Calculated properties

Q: What does r²SCAN give for the (30-1) surface of Sc2Nb2N5H (C2) (remark: on (30−1), N next to Sc, H to N and Sc)?
A: The r2SCAN activation energy for dissociation of adsorbed NH3 is 0.42 eV and the transition-state (TS) energy for NH3 splitting at the r2SCAN level is -0.46 eV.

Task: estimate the r²SCAN result for Ta11Ag3CaO30 (R3, #146).
Answer: magnetic moment 0.0 μB/atom

Task: estimate the r²SCAN result for FeB (R-3m, #166).
Answer: computed VBM–CBM gap 0.0 eV
When FeB (Pnma) is measured, the band gap is 0 eV (a metal, no gap).

Task: estimate the HSEsol result for In26AgAs26I (R3m, #160).
Answer: magnetic moment 0.0 μB/atom

Q: What does an estimate of Ce³⁺'s light (PBEsol ΔSCF and a learned potential's force constants) give for Lu2Ca2LiNaSi2O8F4 (I41/acd, #142)?
A: The predicted Stokes shift ΔS of the Ce³⁺ activator is 0.24 eV and the estimated FWHM of each of the two Ce³⁺ emission bands at 300 K is 201 meV.

Task: estimate the r²SCAN result for Rh5CaP3 (P4/nmm, #129).
Answer: density 7.73 g/cm^3, cohesive energy 5.29 eV per atom and density of states at the Fermi energy 0.27 per eV per atom

Q: What does r2SCAN+rVV10 give for GeSb2Te (R3m, #160)?
A: The shear modulus μ is 21 GPa and the elastic modulus is 50 GPa.

Task: estimate the r²SCAN result for a neutral Al vacancy in zinc-blende AlP (F-43m).
Answer: M_tot(with vacancy) − M_tot(pristine) 3 μ_B

Task: estimate the r2SCAN+rVV10 result for Mg4N2S (Fd-3m, #227).
Answer: compression modulus 99 GPa

Task: estimate the HSE result for Y3SbO6 (I213, #199).
Answer: magnetic moment 0.0 μB/atom

Q: What does r2SCAN+rVV10 give for Ag6BiO8(CO3) (Imm2)?
A: The density is 7.05 g/cm^3, the energy relative to competing phases is 28 meV per atom, the cohesive energy is 3.72 eV per atom and the density of states at the Fermi energy is 0.48 per eV per atom.

Task: estimate the r2SCAN+rVV10 result for CoTe2 (Pa-3).
Answer: density 8.19 g/cm^3, energy relative to competing phases 14 meV per atom, cohesive energy 3.51 eV per atom and density of states at the Fermi energy 0.25 per eV per atom
Experiment gives CoTe2 (marcasite, Pnnm) a density of 8 g/cm³ (from X-ray cell) and a cohesive energy of 3.1 eV per atom (atomization enthalpy at 298 K, emf cell).

Q: What does r2SCAN+rVV10 give for In4Se3 (R-3m, #166)?
A: The atomic volume is 26 Å3/atom.

Task: estimate the HSE result for Ga2Li3N3 (P63mc, #186).
Answer: computed VBM–CBM gap 2.2 eV

Task: estimate the evGW0 from r2SCAN result for dimorphite (As4S3) (Pnma, #62).
Answer: minimum direct band gap (evGW0) 3.54 eV

Q: What does rev-vdW-DF2 give for Al2Te5 (C2/m, #12)?
A: The magnetic moment is 0.0 μB/atom.

Task: estimate the RPBE result for Cr4La3SrO12(110) (Cm, #8).
Answer: non-dissociative CO2 adsorption energy with the RPBE functional -0.76 eV

Task: estimate the r²SCAN result for Ta6Zr3C8 (P-31m, #162).
Answer: magnetic moment 0.0 μB/atom

Q: What does r²SCAN give for Al17P18H3(31-1) (Cm, #8)?
A: The γ_surf is 0.8 J m-2.

Q: What does r²SCAN give for Ti2HfSiC2 (P63/mmc, #194)?
A: The compression modulus is 188 GPa.

Q: What does r²SCAN give for ReMoB (Fmmm, #69)?
A: The shear modulus μ is 174 GPa and the elastic modulus is 448 GPa.

Q: What does r2SCAN+rVV10 give for UAgTlS3 (Cmcm, #63)?
A: The magnetic moment is 0.3 μB/atom.

Task: estimate the HSE result for FeSbO4 (P-421m).
Answer: E_f -1.6 eV per atom

Task: estimate the r²SCAN result for AlHfSi (Cmcm, #63).
Answer: magnetic moment 0.0 μB/atom

Q: What does r²SCAN give for Zr2TiSi2 (P4/mbm)?
A: The mean formation energy of a set of vacancies is 2.87 eV.

Q: What does r²SCAN give for GaInIrNiAc(001) (P4/nmm, #129) (remark: on the second side of (001), next to Ni)?
A: The activation barrier Ea for dissociative adsorption of CH4(g) calculated with the r2SCAN functional is 0.30 eV, the r2SCAN activation energy for dissociation of adsorbed CH4 is 0.48 eV and the transition-state (TS) energy for CH4 splitting at the r2SCAN level is 0.30 eV.

Task: estimate the r²SCAN result for MgB (P63/mmc, #194).
Answer: atomic volume 15 Å3/atom

Task: estimate the r2SCAN+rVV10 result for ZnHgTe2 (I-42d, #122).
Answer: density 6.94 g/cm^3, energy relative to competing phases 3 meV per atom and cohesive energy 2.20 eV per atom

Task: estimate the r2SCANh result for W2Cs6O9 (Fm-3m, #225).
Answer: atomic volume 27 Å3/atom

Task: estimate the r²SCAN result for Ba4KGeSe4 (P-42m, #111).
Answer: E_f -1.9 eV per atom

Q: What does r²SCAN give for IrTaGe(210) (Pnma, #62)?
A: The γ_surf is 1.9 J m-2.

Task: estimate the HSEsol result for Mg5Cd24GeSe30 (C2).
Answer: computed VBM–CBM gap 1.0 eV